Within r²SCAN, Ga<sub>2</sub>In<sub>5</sub>As<sub>2</sub>Sb<sub>5</sub> [R3m] (under 1.5 GPa) is found to have a lattice constant a of 4.419 Å, a lattice constant c of 75.96 Å, a density of 5.708 g/cm³, a mean distance to the nearest neighbour of 2.653 Å, a shortest distance from Sb to its first shell of neighbours of 2.630 Å and a longest distance from Sb to its first shell of neighbours of 2.819 Å.
Within HSE06+D3, Cl (chlorine) [Cmce] is found to have a calculated smallest direct gap of 4.404 eV and an energy relative to the P21/c structure of -6.31 meV/atom.
TaNb<sub>3</sub>Pt<sub>2</sub>Si<sub>4</sub> [Cm] was studied in r²SCAN, where its mean distance from the Pt site to its 4 nearest neighbours equals 2.382 Å.
MgZnAl<sub>4</sub>Se<sub>8</sub> [R3m] was studied in r²SCAN, where its volume equals 21.9 Å³/atom.
Y<sub>3</sub>O<sub>4</sub>Br [P4/mmm] was studied in GGA-PBEsol (remark: doubtful: the cell is unstable against strain in DFT), where its elastic constant C11 equals 186.5 GPa, its elastic constant C12 equals 65.55 GPa, its elastic constant C13 equals 19.17 GPa, its elastic constant C33 equals 86.22 GPa and its elastic constant C44 equals -8.42 GPa.
SnTeS<sub>4</sub> [P-1] (+1% biaxial (100) strain at constant perpendicular cell length) was studied in revM11, where its calculated band gap equals 6.07 eV.
Within PBEsol+SOC, Ta<sub>2</sub>In [I4/mmm] is found to have a density of states within about 0.2 eV of the Fermi level of 0.762 states/eV per atom and a mean Fermi velocity of 3.594 10⁵ m/s.
KErS<sub>2</sub> [P6<sub>3</sub>/mmc] was studied in PET-OMat-S (machine-learned potential), where its volume equals 25.7 Å³/atom. Experiment gives KErS2 (R-3m) a volume of 25.17 Å³/atom (296 K, diffraction).
Within r²SCAN, Ti4B2SnPb [P2/m] is found to have a volume of 16.4 Å³/atom.
Within r2SCAN+D3(BJ), NbMoWSSe<sub>5</sub> [Cm] (biaxially strained by +3.6% in the (001) plane) is found to have a lattice constant a of 18.00 Å, a lattice constant b of 3.462 Å, a lattice constant c of 6.539 Å, a density of 6.831 g/cm³, a mean distance to the nearest neighbour of 2.518 Å and a shortest distance from Se to its first shell of neighbours of 2.553 Å.
CoPdSi [P63/mmc] was studied in revTPSS, where its density of states within about 0.2 eV of the Fermi level equals 0.609 states/eV per atom.
AgNiS<sub>2</sub> [P6<sub>3</sub>/mmc] (biaxially strained by +0.75% in the (0001) plane) was studied in r²SCAN, where its volume equals 17.7 Å³/atom.
Within GLLB-SC, C<sub>4</sub>H<sub>7</sub>BrINTe<sub>2</sub> [Cc] (under 9 GPa) is found to have a hole mass (harmonic mean over directions) of 1.542 m_e.
Within HSE, LiZnBN<sub>2</sub> [I-4m2] is found to have a bulk modulus of 99 GPa.
U<sub>2</sub>PN<sub>2</sub> [I4/mmm] was studied in r²SCAN (remark: doubtful), where its elastic constant C11 equals 271.6 GPa, its elastic constant C12 equals 62.50 GPa, its elastic constant C13 equals 60.26 GPa, its elastic constant C33 equals 223.5 GPa and its elastic constant C44 equals -90.13 GPa.
Within PBEsol+DMFT, BaLaFeSnO<sub>6</sub> [Pc] (remark: not the ground state) is found to have a largest lasting moment of a d shell in the paramagnet of 4.699 μB and a largest instantaneous moment of a d shell of 4.728 μB.
Nb<sub>8</sub>Au [I4/mmm] (biaxially strained by -2% in the (001) plane) was studied in HSE, where its density of states within about 0.2 eV of the Fermi level equals 0.707 states/eV per atom, its energy relative to the unstrained cell equals 12.44 meV/atom and its mean in-plane stress, positive in tension equals -5.667 GPa.
FeNi<sub>7</sub> [P-6m2] was studied in LDA, where its net magnetic moment equals 0.86 μB/atom.
Within r²SCAN, Ta2Ti2WRu3 [P4mm] is found to have a bulk modulus of 237 GPa.
C<sub>2</sub>H<sub>7</sub>N<sub>3</sub>O<sub>2</sub> [P-1] (under 4 GPa) was studied in HSE06+BSE, where its binding energy of the lowest direct exciton equals 2.772 eV.
Within r²SCAN, Sr<sub>2</sub>Rh<sub>2</sub>GeSi [P4mm] (biaxially strained by -2% in the (001) plane) is found to have a volume of 24.7 Å³/atom.
LiInGeSe<sub>4</sub> [I-4] was studied in r²SCAN, where its calculated smallest direct gap equals 2.019 eV.
Within rev-vdW-DF2, WTiS2Se2 [P3m1] is found to have a volume of 19.6 Å³/atom.
Within PET-MAD-S 1.6 (machine-learned potential), LaCdPb [P6<sub>3</sub>mc] is found to have an elastic constant C44 of 34.05 GPa, a Poisson's ratio (Hill average) of 0.293, a longitudinal speed of sound in a polycrystal of 3.180 km/s, a transverse speed of sound in a polycrystal of 1.720 km/s and an elastic Debye temperature of 187.2 K.
TaPtSi [F-43m] was studied in GGA-PBEsol, where its bulk modulus equals 203 GPa.
Within MS-B86bl, AgCu<sub>3</sub> [Pmmn] (in the unit cell of AgAl<sub>3</sub>) is found to have a density of states within about 0.2 eV of the Fermi level of 0.358 states/eV per atom.
Within HSE, LiCd<sub>2</sub>GaSe<sub>3</sub>S [P1] is found to have a calculated band gap of 1.98 eV.
Within r²SCAN, BaCdH<sub>4</sub>F<sub>8</sub> [F222] (in the unit cell of SrCdH<sub>4</sub>F<sub>8</sub>) is found to have a calculated band gap of 6.82 eV.
Within PBEsol+SOC, Hf<sub>2</sub>ZrCo<sub>3</sub> [P4/mmm] (remark: doubtful) is found to have a net magnetic moment of 0.23 μB/atom.
Within HSE06+D3, C<sub>6</sub>H<sub>4</sub>BrNO [P2<sub>1</sub>] (under 4 GPa) is found to have a calculated band gap of 2.48 eV.
Within HSE, RuNi2Pt2Pd [I-4m2] is found to have a density of states within about 0.4 eV of the Fermi level of 0.545 states/eV per atom.
Within r²SCAN, KSnAs [P6<sub>3</sub>mc] (biaxially strained by +2% in the (10-10) plane) is found to have a volume of 32.6 Å³/atom. Experiment gives unstrained KSnAs (P63mc) a volume of 31.13 Å³/atom (diffraction).